crystal & symmetry & system & lab value & method & remark & result \\
\hline
orthorhombic K$_2$Pd$_2$CoS$_4$ & No. 69 & magnetic ordering: ferromagnetic & - & GGA-PBEsol & - & lattice constant a 6.229 Å; length of lattice vector b 9.791 Å; length of lattice vector c 13.05 Å; mass density 3.991 g/cm³; mean distance to the closest neighbouring atom 2.481 Å \\
tetragonal Pd$_4$Al & No. 87 & - & - & GGA-PBEsol & - & ΔE$_f$ -0.51 eV/atom \\
tetragonal Cr$_2$NiAu & No. 123 & +2.4% strain applied along the [110] axis & - & r2SCAN meta-GGA & - & D(E) averaged from about 0.4 eV below to about 0.4 eV above E$_F$ 1.155 states/eV per atom; largest atomic spin magnetic moment 3.458 μB; energy relative to the unstrained structure 3.082 meV/atom; applied uniaxial stress (σ > 0 for tension) 3.249 GPa \\
tetragonal V$_5$WRu$_4$ & No. 123 & - & - & optPBE-vdW & - & ΔE$_f$ -0.23 eV/atom \\
tetragonal La$_2$TaPt$_4$Si$_3$ & No. 115 & - & - & PET-OMat-S (machine-learned potential) & - & minimum optical phonon frequency ω$_{min}$ at the Γ point (imaginary modes negative) 56.38 cm⁻¹ \\
orthorhombic ordered Hf$_{0.25}$Ti$_{0.75}$O$_2$ & No. 71 & - & - & GFN1-xTB (tight binding) & - & calculated smallest valence-to-conduction band gap at the same k-point 1.506 eV \\
hexagonal LaGdNi$_4$Ga$_2$ & No. 187 & - & - & GGA-PBEsol & - & elastic stiffness coefficient c$_{13}$ 56.47 GPa; elastic stiffness coefficient c$_{33}$ 109.9 GPa; elastic stiffness coefficient c$_{44}$ 26.68 GPa; largest atomic spin magnetic moment 6.895 μB; Poisson's ratio (Voigt–Reuss–Hill average) 0.320; polycrystalline longitudinal elastic wave velocity v$_l$ 4.178 km/s \\
orthorhombic KCO$_2$H & No. 63 & -2% biaxial strain parallel to (100) & - & GGA-PBEsol & - & calculated smallest valence-to-conduction band gap at the same k-point 4.237 eV \\
Y2Pd3ZnSi4 & P-4m2 & - & - & GGA-PBEsol & - & volume per atom 16.7 Å³ per atom \\
Sn2GeSiO8 & I-4 & - & - & MS2 & doubtful: it includes the strain energy of another functional's geometry & ΔE$_f$ -2.02 eV/atom \\
orthorhombic SiSe$_2$ & No. 72 & - & - & r2SCAN+D3(BJ) & - & longest Si–X distance (X = first-shell neighbor) 2.281 Å \\
Ga3AlSe2S2 & P3m1 & +2.4% uniaxial strain along [1-100] & - & HSEsol & - & calculated electronic band gap 1.92 eV \\
trigonal Cs$_2$ReF$_6$ & No. 164 & +1.5% biaxial strain parallel to (0001) & - & OFR2 & - & net magnetization 0.33 μB/atom \\
Mg2Cu4SiGeS6Se2 & Cm & at 20 GPa & - & DSH & - & calculated electronic band gap 2.15 eV \\
monoclinic Fe$_3$Co$_2$Ni$_7$ & No. 5 & biaxially strained by +2% in the (001) plane, cell otherwise fixed & - & GGA-PBEsol & - & D(E) averaged from about 0.4 eV below to about 0.4 eV above E$_F$ 0.862 states/eV per atom; DOS spin polarization near E$_F$ -53.55 %; largest atomic spin magnetic moment 2.810 μB; energy relative to the unstrained structure 13.38 meV/atom; average in-plane stress (tensile positive) 9.530 GPa \\
triclinic ordered CuIn$_{0.5}$Al$_{0.5}$S$_{1.5}$Te$_{0.25}$Se$_{0.25}$ & No. 1 & pressurized to 0.5 GPa & - & HSE06 hybrid DFT & - & lattice constant a 6.746 Å; length of lattice vector b 6.809 Å; length of lattice vector c 7.854 Å; mass density 4.559 g/cm³; mean distance to the closest neighbouring atom 2.338 Å; shortest center-to-vertex distance in the S coordination polyhedron 2.265 Å \\
monoclinic C$_5$H$_3$BrOS & No. 14 & - & - & HSE06+D3 & - & calculated electronic band gap 3.53 eV \\
monoclinic GeO$_2$ & No. 14 & - & GeO2 (P42/mnm): volume 9.26 Å³/atom (diffraction) & r2SCAN meta-GGA & - & volume per atom 17.6 Å³ per atom \\
trigonal CdHfF$_6$ & No. 147 & - & - & SevenNet-l3i5 (machine-learned potential) & - & ΔE$_f$ -3.13 eV/atom \\
tetragonal HfAgGe$_2$ & No. 129 & - & - & r2SCAN meta-GGA & - & elastic stiffness coefficient c$_{33}$ 159.2 GPa; elastic stiffness coefficient c$_{44}$ 66.28 GPa; Poisson's ratio (Voigt–Reuss–Hill average) 0.275; polycrystalline longitudinal elastic wave velocity v$_l$ 4.490 km/s; transverse acoustic velocity v$_T$ in polycrystalline form 2.502 km/s; elastic Debye temperature θ$_D$ 318.1 K \\
monoclinic ordered Sr$_{0.5}$Ca$_{0.5}$IrO$_3$ & No. 12 & - & - & optB86b-vdW & doubtful: it includes the strain energy of another functional's geometry & ΔE$_f$ -1.89 eV/atom \\
monoclinic Pd$_4$Cu$_3$Sn$_2$ & No. 12 & +1% biaxial strain parallel to (100) & - & HISS & - & volume per atom 15.2 Å³ per atom \\
trigonal AcAgTeO$_6$ & No. 149 & - & - & SevenNet-l3i5 (machine-learned potential) & - & ΔE$_f$ -1.44 eV/atom \\
monoclinic ordered GeS$_{0.75}$Te$_{0.25}$ & No. 12 & - & - & PET-OMat-S (machine-learned potential) & - & minimum optical phonon frequency ω$_{min}$ at the Γ point (imaginary modes negative) -132.9 cm⁻¹ \\